First-principles data

## BaPdP in P6$_{3}$/mmc
HSE06 results
density of states within about 0.2 eV of the Fermi level: 0.300 states/eV per atom

## IrIn$_{3}$ in Pnma, (010)-oriented surface, d$_{slab}$ = 12.5 Å
SCAN+rVV10 results
density of states within about 0.2 eV of the Fermi level: 0.593 states/eV per atom

## Mg$_{2}$Ge$_{2}$SbAs$_{2}$P in C2
PET-OMAD-S (machine-learned potential) results
shear modulus (Hill average): 21.94 GPa
Young's modulus (Hill average): 57.88 GPa
highest zone-centre vibration of the computed cell: 353.4 cm⁻¹
energy of mixing from MgGeSbAs and MgGeAsP in the I212121 structure: -0.682 meV/atom
Poisson's ratio (Hill average): 0.319
longitudinal speed of sound in a polycrystal: 4.504 km/s

## W$_{2}$SnS$_{4}$Se$_{2}$, neutral tungsten vacancy (VW) (next to 3 S and 3 Se) in a sheet, 27-atom supercell, referenced to the pure elements
PET-OMAD-S (machine-learned potential) results
formation energy: 4.74 eV

## V$_{4}$Al$_{5}$ in I4/mmm, (001)-oriented surface, d$_{slab}$ = 3.5 Å
r2SCAN+rVV10 results
calculated band gap: 0.00 eV

## Ga$_{6}$N$_{3}$P$_{2}$As in Pm, neutral phosphorus vacancy (VP) (site 1 of 2), 24-atom supercell, referenced to the pure elements
N12 results
remark: doubtful: it includes the strain energy of another functional's geometry
formation energy: 2.48 eV

## Ru$_{5}$Ni$_{2}$ in R$\bar{3}$m, (10$\bar{1}$1)-oriented surface, d$_{slab}$ = 11.4 Å
GGA-PBEsol results
density of states within about 0.2 eV of the Fermi level: 1.318 states/eV per atom

## NiCu2Al3 in P4/mmm
GGA-PBEsol results
formation energy: -0.37 eV per atom

## CuInSn$_{2}$ in P4/mmm, neutral copper vacancy (VCu), 32-atom host supercell
r²SCAN results
mean outward shift of the defect site's first shell of neighbours: -0.030 Å
largest shift of a host atom: 0.058 Å

## hexagonal gadolinium oxysulfide in P$\bar{3}$m1
GGA-PBEsol results
volume: 16.6 Å³ per atom
observed: volume = 17.12 Å³/atom (diffraction)

## Cu6TaNbSe8 in I-4m2, Sb substituting for Se (next to 3 Cu and 1 Ta), 1 in 16
BEEF-vdW results
remark: doubtful: it includes the strain energy of another functional's geometry
substitution energy: 1.90 eV

## La2CuZnSi2 in P-6m2
r2SCAN+SOC results
remark: doubtful: it includes the strain energy of another functional's geometry
formation energy: -0.69 eV per atom

## cesium strontium bromide in R3c, (11$\bar{2}$0)-oriented surface, d$_{slab}$ = 12.5 Å
PBEsol+D3(BJ) results
calculated band gap: 4.31 eV

## ScHf$_{2}$Si$_{2}$ in P4/mbm, (100)-oriented surface, d$_{slab}$ = 3.5 Å
TM results
remark: doubtful: it includes the strain energy of another functional's geometry
surface energy: 2.52 J/m²

## Ta$_{3}$In in P4/mmm, (110)-oriented surface, d$_{slab}$ = 9.6 Å
LDA results
density of states within about 0.2 eV of the Fermi level: 0.852 states/eV per atom

## cubic barium zirconate in Pm$\bar{3}$m, oxygen-site phosphorus (PO), doped with 4.17% phosphorus
B3PW91 results
remark: doubtful
calculated widest gap near the Fermi level: 1.739 eV
calculated gap between filled and empty levels: 1.739 eV
observed: undoped BaZrO3 (cubic perovskite, Pm-3m): band gap = 4.74 eV (UV-visible transmittance)

## FePt2 in I4/mmm
LDA+SOC results
net magnetic moment: 1.10 μB per atom

## ZnTe in F-43m
GGA-PBEsol results
volume: 27.9 Å³ per atom
observed: volume = 28.22 Å³/atom (diffraction)

## CoPtNi$_{5}$ in R3m, (11$\bar{2}$0)-oriented surface, d$_{slab}$ = 5.1 Å
r²SCAN results
work function: 4.55 eV

## K2NbCl2Br4 in C2/m, (001) surface, 11.8 Å film
TM results
work function: 4.19 eV

## Rb$_{2}$PdSe$_{2}$ in Immm, rubidium-site barium (BaRb), 1-in-16 replacement
LDA results
remark: doubtful: it includes the strain energy of another functional's geometry
substitution energy: -1.08 eV

## Lu$_{2}$S$_{2}$Te in Immm, (010)-oriented surface, d$_{slab}$ = 13.1 Å
r²SCAN results
calculated band gap: 2.24 eV

## HfZrAsP in R3m
r2SCAN+rVV10 results
calculated band gap: 0.00 eV

## Cd$_{2}$Pt$_{3}$Si in R$\bar{3}$m
r²SCAN results
remark: doubtful: the average over energy may be far from the value at the Fermi level itself, and can even change the other way
density of states within about 0.4 eV of the Fermi level: 0.254 states/eV per atom

## Cu2O3 in Fdd2, (110) surface, 11.2 Å film
r2SCAN+rVV10 results
electron affinity: 7.20 eV

## Hf$_{4}$ZrC$_{2}$N$_{3}$ in C2/m
r2SCAN+rVV10+SOC results
remark: doubtful: it includes the strain energy of another functional's geometry
formation energy: -1.70 eV per atom

## Ba$_{4}$Ca$_{3}$Mg in P4/mmm, neutral hydrogen interstitial defect (H$_{\mathrm{i}}$), 32-atom supercell, referenced to the pure elements
HSE06 results
remark: doubtful: it includes the strain energy of another functional's geometry
formation energy: -0.71 eV

## AgCu4AuSn2 in Amm2, Mg substituting for Ag, 1 in 4
optPBE-vdW results
remark: doubtful: it includes the strain energy of another functional's geometry
substitution energy: -0.49 eV

## Hg5BiTe6 in P1, far pair
LDA results
remark: doubtful: it includes the strain energy of another functional's geometry
interaction energy of the pair (negative for attraction): -0.421 eV

## LaTaO4 in I41/a, (001) surface, 5.7 Å film
N12-SX results
calculated band gap: 6.14 eV

## YPtAuIn in F$\bar{4}$3m
r²SCAN results
density of states within about 0.4 eV of the Fermi level: 0.436 states/eV per atom

## In$_{4}$GaP$_{2}$As$_{3}$ in P1, neutral phosphorus vacancy (VP) (next to 1 Ga and 3 In), 30-atom host supercell
GGA-PBEsol results
remark: doubtful
net spin moment of the cell: 0.498 μB
largest spin moment on one atom: 0.045 μB